When D022 NbPd3 (space group I4/mmm) is calculated with rev-vdW-DF2, the DOS near E_F (about ±0.2 eV) is 0.494 states/eV per atom and the avg. Fermi velocity v_F is 4.466 10⁵ m/s.

When CaNiZn4 (space group P-6m2) is calculated with r2SCAN, the bulk resistivity × MFP, c direction is 8.672 10⁻¹⁶ Ω m².

When HfPdAl2 (space group P4/mmm) (on the lattice of HfPdGa2) is calculated with r2SCAN (remark: without LO-TO splitting), the highest-frequency Γ mode without LO–TO splitting is 333 cm^-1.

We ran MS0 on ordered Al0.75In0.25Te (space group I-42m) and found that its calculated energy gap is 0.00 eV.

When Nb5Pd (space group Cmmm) is calculated with r2SCAN (remark: without LO-TO splitting), the highest-frequency Γ mode without LO–TO splitting is 237 cm^-1.

We ran PBEsol on Al2InP2Sb (space group Cm) and found that its Hill-averaged shear modulus G_H is 34.90 GPa, its isotropic Young's modulus in the Voigt–Reuss–Hill (VRH) scheme is 89.34 GPa, its Hill-averaged Poisson ratio is 0.280, its theoretical Vickers hardness (H_v, empirical model) is 5.269 GPa and its longitudinal wave velocity of the polycrystalline aggregate is 5.371 km/s.

When BaIr2Ni (space group R3m) is calculated with HISS, the DOS near E_F (about ±0.2 eV) is 0.465 states/eV per atom and the avg. Fermi velocity v_F is 1.193 10⁵ m/s.

When CuGa2PdSr (space group I-4m2) is calculated with PBEsol, the formation energy from the elements is -0.49 eV atom⁻¹.

When InMg2Ta (space group P4/mmm) (using the Mg2HfIn cell parameters) is calculated with r2SCAN, the DOS near E_F (about ±0.2 eV) is 0.393 states/eV per atom, the avg. Fermi velocity v_F is 5.006 10⁵ m/s, the direction-averaged ω_p is 3.925 eV, the free-carrier plasma energy in the ab plane is 3.987 eV, the c-axis unscreened plasma energy is 3.797 eV and the product of resistivity and electron mean free path, averaged over directions is 20.58 10⁻¹⁶ Ω m².

We ran r2SCAN+SOC on AlFe3 (space group Fm-3m) and found that its net magnetization is 1.87 Bohr magnetons per atom. Measurements on it find a saturation moment per atom of 1.3 μB.

When ordered Si0.5Ge0.125Sn0.375 (space group Cm) (-1% [100] uniaxial strain) is calculated with PBEsol (remark: without LO-TO splitting), the highest-frequency Γ mode without LO–TO splitting is 418 cm^-1.

We ran HSE06 on ordered Ta0.25Nb0.75Pd (space group I4/mmm) and found that its calculated energy gap is 0.00 eV.

We ran PBEsol on GeMg4O8Si (space group I-4) and found that its electron effective mass is 0.38 m₀.

We ran MS2 on CsInTe (space group P3m1) and found that its volume per atom is 43.9 Å3/atom.

We ran LDA on BaCu2Mg2 (space group I4/mmm) (-1.5% [001] uniaxial strain) and found that its volume per atom is 21.7 Å3/atom.

We ran HSE06 on AgNb3O8 (space group C2/c) and found that its lowest Γ-point phonon frequency excluding acoustic modes (imaginary reported as negative) is 57.83 cm^-1.

When PdFeOTe (space group P4/nmm) (at 4.5 GPa) is calculated with N12-SX, the net magnetization is 0.90 Bohr magnetons per atom.

When VRhZn (space group P4/nmm) (-1% biaxial strain in the (001) plane) is calculated with r2SCAN+D3(BJ)-ATM, the elastic strain energy is 2.279 meV per atom and the direction-averaged in-plane stress σ_ip (positive for tension) is -2.691 GPa.

We ran MS-B86bl on BIn2P2Sb (space group P3m1) and found that its volume per atom is 23.9 Å3/atom.

We ran HSE06 on CdSSeZn (space group Cm) (under biaxial strain of -0.5% in the (001) plane) and found that its calculated energy gap is 2.14 eV. Measurements on Cd0.5Zn0.5S0.5Se0.5 (wurtzite, P63mc) find a band gap of 2.43 eV (film, 300 K, optical transmission).

When Al2OY6 (space group Fm-3m) is calculated with PBEsol, the longitudinal wave velocity of the polycrystalline aggregate is 5.109 km/s, the polycrystalline transverse sound velocity is 2.981 km/s and the Debye temperature derived from elastic moduli is 344.0 K.

When rutile O2Ru (under biaxial strain of +1% in the (110) plane) is calculated with LDA, the DOS near E_F (about ±0.2 eV) is 0.588 states/eV per atom, the elastic strain energy is 4.382 meV per atom and the direction-averaged in-plane stress σ_ip (positive for tension) is 7.240 GPa.

We ran PBEsol on Mg3SeTe3Zn (space group Pmm2) and found that its bulk elastic modulus is 41 GPa.

We ran HSE06 on LaPtCu4 (space group F-43m) and found that its calculated energy gap is 0.00 eV.

We ran PET-OMat-S (machine-learned potential) on Ga2NiSe4 (space group I-42m) and found that its Hill-averaged shear modulus G_H is 14.85 GPa, its isotropic Young's modulus in the Voigt–Reuss–Hill (VRH) scheme is 38.51 GPa, its highest Γ-point phonon frequency of the simulation cell is 247.6 cm^-1, its Hill-averaged Poisson ratio is 0.296, its longitudinal wave velocity of the polycrystalline aggregate is 3.190 km/s and its polycrystalline transverse sound velocity is 1.717 km/s.

When FeSi (space group Pm-3m) (+1% biaxial strain in the (110) plane) is calculated with LDA (remark: without LO-TO splitting), the highest-frequency Γ mode without LO–TO splitting is 345 cm^-1. In experiments on unstrained FeSi (cubic B20, P213), the highest zone-centre phonon is 454 cm⁻¹ (single crystal, 4 K, far-infrared reflectivity).

When AuClRb2 (space group R-3m) is calculated with GAM (remark: without LO-TO splitting), the highest-frequency Γ mode without LO–TO splitting is 114 cm^-1.

We ran PBEsol on Cd3LiPt4 (space group I4/mmm) (remark: without LO-TO splitting) and found that its highest-frequency Γ mode without LO–TO splitting is 359 cm^-1.

When AlAsGa4N4 (space group I-4m2) is calculated with PBEsol (remark: without LO-TO splitting), the highest-frequency Γ mode without LO–TO splitting is 654 cm^-1.

When LiLu2O6Ru (space group P21/c) is calculated with HSE06, the lowest Γ-point phonon frequency excluding acoustic modes (imaginary reported as negative) is 59.11 cm^-1.

When ordered Sr0.5Ca0.5I2 (space group P2/m) (under biaxial strain of -2% in the (100) plane) is calculated with rev-vdW-DF2, the volume per atom is 41.9 Å3/atom.

When RbCsY2Se4 (space group P-6m2) is calculated with PBEsol, the formation energy from the elements is -1.76 eV atom⁻¹.